RbCuF6 (R-3) was studied in MS1, where its atomic volume equals 15.5 Å³/atom.
ordered In0.5Ga0.5BP2 (C2) (Amm2 ordered phase) was studied in r2SCAN, where its atomic volume equals 16.8 Å³/atom.
Within PBEsol, CuRuNb2 (P4/mmm) is found to have an atomic volume of 15.0 Å³/atom.
Experiment gives SiO2 (P3221) a volume of 12.55 Å³/atom (diffraction). Within BKS (force field), SiO2 (P2_12_12_1) is found to have an atomic volume of 13.2 Å³/atom.
AgSbO2 (R-3m) was studied in SevenNet-l3i5 (machine-learned potential), where its atomic volume equals 15.9 Å³/atom.
Within LDA, MgLiP (P4/nmm) is found to have an atomic volume of 15.1 Å³/atom.
Within SevenNet-0 (machine-learned potential), NpAl3 (Pm-3m) (+1.5% uniaxial strain along [110]) (remark: not the ground state) is found to have an atomic volume of 19.3 Å³/atom.
Within MACE-MPA-0 (machine-learned potential), NbWAu8 (P4/m) is found to have an atomic volume of 17.5 Å³/atom.
In experiments on unstrained AgAlO2 (P63/mmc), the volume is 11.09 Å³/atom (diffraction). AgAlO2 (P6_3/mmc) (+1.2% equibiaxial strain in (11-20)) was studied in r2SCAN, where its atomic volume equals 11.2 Å³/atom.
Within r2SCAN+D3(BJ), ScSiSe3 (R-3) is found to have an atomic volume of 24.2 Å³/atom.
Within HSE06, Sr2ZrIrO6 (C2/m) (at 2 GPa) is found to have an atomic volume of 12.8 Å³/atom.
RaAs2O6 (P-31m) was studied in r2SCAN, where its atomic volume equals 14.1 Å³/atom.
Within PBEsol, Pd5Ag (P4/mmm) is found to have an atomic volume of 14.9 Å³/atom.
FeIr6Cu (P4/mmm) was studied in r2SCAN, where its atomic volume equals 13.8 Å³/atom.
As measured, unstrained MoO3 (Pnma) has a volume of 12.69 Å³/atom (diffraction). Within rev-vdW-DF2, MoO3 (Cmcm) (-2% [100] uniaxial strain) is found to have an atomic volume of 12.6 Å³/atom.
Within r2SCAN, RhMgIn3 (Pm-3m) is found to have an atomic volume of 26.8 Å³/atom.
As measured, TiSb (P63/mmc) has a volume of 22.91 Å³/atom (diffraction). Within PBEsol, TiSb (P2_13) is found to have an atomic volume of 19.0 Å³/atom.
Within PBEsol, In3BAs2Sb2 (P3m1) is found to have an atomic volume of 27.5 Å³/atom.
Within PET-MAD-S 1.6 (machine-learned potential), K2Au2ZrTe4 (P2) (C222 order with 50% unlike pairs) is found to have an atomic volume of 32.6 Å³/atom.
Within rVV10, Ga2B4N5Sb (P3m1) is found to have an atomic volume of 11.4 Å³/atom.
Within MACE-MPA-0 (machine-learned potential), Ni4In5 (I4/mmm) is found to have an atomic volume of 17.3 Å³/atom.
EuLiP (P6_3/mmc) was studied in SCAN+rVV10, where its atomic volume equals 19.9 Å³/atom.
LaYSn2Sb2O12 (P31m) (+2.25% equibiaxial strain in (0001)) was studied in PET-MAD-S 1.6 (machine-learned potential), where its atomic volume equals 14.1 Å³/atom.
Within r2SCAN, Ta3W13 (Amm2) (pressure: 5 GPa) is found to have an atomic volume of 16.0 Å³/atom.
PdNi2In (I-4m2) was studied in rMS-RPBEl, where its atomic volume equals 13.9 Å³/atom.
TiCu3 (Pmmn) was studied in MACE-MPA-0 (machine-learned potential), where its atomic volume equals 13.1 Å³/atom.
Within MACE-MPA-0 (machine-learned potential), HfNi6Ge6 (P6/mmm) (+0.75% equibiaxial strain in (0001)) is found to have an atomic volume of 13.9 Å³/atom.
ordered CGe0.5Si0.5 (R3m) was studied in r2SCAN, where its atomic volume equals 12.3 Å³/atom.
ordered AgSbSe0.5S2.5 (Cm) (pressure: 6 GPa) was studied in PBEsol, where its atomic volume equals 20.5 Å³/atom.
Within HSE06, CsAgAu2Se2 (C2/m) (-0.8% biaxial strain in the (001) plane) is found to have an atomic volume of 34.8 Å³/atom.
Measurements on C7H4NiO2S7 (C2/c) find a volume of 15.38 Å³/atom (diffraction). C7H4NiO2S7 (C2/c) was studied in optB88-vdW+U, where its atomic volume equals 14.8 Å³/atom.
Ge2SiC (R-3m) (pressure: 0.5 GPa) was studied in r2SCAN+rVV10, where its atomic volume equals 17.7 Å³/atom.